RbRhS2 in R3m was studied in DFT (PBEsol) (remark: without LO-TO splitting), where its highest zone-center phonon frequency equals 325 cm⁻¹. Within rVV10, C12H10N2Te2 in P1 (at 3 GPa) (remark: without LO-TO splitting) is found to have a highest zone-center phonon frequency of 3062 cm⁻¹. Li2TlAsS4 in I-42m was studied in DFT-LDA (remark: without LO-TO splitting), where its highest zone-center phonon frequency equals 396 cm⁻¹. Within SevenNet-0 (machine-learned potential), Mg2Cd3ZnSe6 in P2/m (remark: without LO-TO splitting) is found to have a highest zone-center phonon frequency of 260 cm⁻¹. VPbO2 in R-3m was studied in MACE-MPA-0 (machine-learned potential) (remark: without LO-TO splitting), where its highest zone-center phonon frequency equals 404 cm⁻¹. Within DFT (PBEsol), B1 NaCl (+2.25% biaxial strain in the (110) plane, other dimensions held) (remark: without LO-TO splitting) is found to have a highest zone-center phonon frequency of 154 cm⁻¹. Measurements on NaCl (Fm-3m) find a highest zone-centre phonon of 164 cm⁻¹ (film, far-infrared transmission). In2ScB2N5 in R3m was studied in PET-OMat-S (machine-learned potential) (remark: without LO-TO splitting), where its highest zone-center phonon frequency equals 1203 cm⁻¹. ZnSbSe2I in C2/m was studied in SevenNet-0 (machine-learned potential) (remark: doubtful: it relaxed to a cell whose proportions differ from the given one's by over 8%; without LO-TO splitting), where its highest zone-center phonon frequency equals 197 cm⁻¹. Within DFT (PBEsol), RuAs4 in C222_1 (remark: without LO-TO splitting) is found to have a highest zone-center phonon frequency of 299 cm⁻¹. Within PET-MAD-S 1.6 (machine-learned potential), Li3BiSe4 in I4/mmm (remark: without LO-TO splitting) is found to have a highest zone-center phonon frequency of 219 cm⁻¹. La3Cu2Ga4 in C2/m was studied in PET-MAD-S 1.6 (machine-learned potential) (remark: without LO-TO splitting), where its highest zone-center phonon frequency equals 176 cm⁻¹. Within hybrid DFT (HSE06), Ti3W5 in Im-3m (remark: without LO-TO splitting) is found to have a highest zone-center phonon frequency of 297 cm⁻¹. Cs2YScSe4 in P-3m1 was studied in DFT (PBEsol) (remark: without LO-TO splitting), where its highest zone-center phonon frequency equals 260 cm⁻¹. Mg3SnSe2Te2 in R3m was studied in PET-MAD-S 1.6 (machine-learned potential) (remark: without LO-TO splitting), where its highest zone-center phonon frequency equals 290 cm⁻¹. B3Al3As2Sb4 in P3m1 was studied in DFT (PBEsol) (remark: without LO-TO splitting), where its highest zone-center phonon frequency equals 597 cm⁻¹. Li2NbVTe4 in P-6m2 was studied in PET-OMat-S (machine-learned potential) (remark: without LO-TO splitting), where its highest zone-center phonon frequency equals 264 cm⁻¹. Within MACE-MPA-0+D3(BJ) (machine-learned potential), NaH3NBr in P2_1 (remark: without LO-TO splitting) is found to have a highest zone-center phonon frequency of 3452 cm⁻¹. InGaAl8As4P6 in Pm was studied in DFT (PBEsol) (remark: without LO-TO splitting), where its highest zone-center phonon frequency equals 449 cm⁻¹. CsRbLaRuO6 in F-43m was studied in MACE-MPA-0 (machine-learned potential) (remark: without LO-TO splitting), where its highest zone-center phonon frequency equals 689 cm⁻¹. Within MACE-MPA-0 (machine-learned potential), BaCaCo2Si2 in P4mm (remark: doubtful: it relaxed to a cell whose proportions differ from the given one's by over 8%; without LO-TO splitting) is found to have a highest zone-center phonon frequency of 295 cm⁻¹. PdNi6Co2In3 in P3m1 was studied in PET-OMat-S (machine-learned potential) (remark: without LO-TO splitting), where its highest zone-center phonon frequency equals 250 cm⁻¹. Within DFT (PBEsol), KBrF2 in R-3m (remark: without LO-TO splitting) is found to have a highest zone-center phonon frequency of 461 cm⁻¹. Sn3GaN in Cmcm was studied in DFT (PBEsol) (remark: without LO-TO splitting), where its highest zone-center phonon frequency equals 212 cm⁻¹. Cd2Ge2Sb3P in C2 was studied in MACE-MPA-0 (machine-learned potential) (remark: without LO-TO splitting), where its highest zone-center phonon frequency equals 286 cm⁻¹.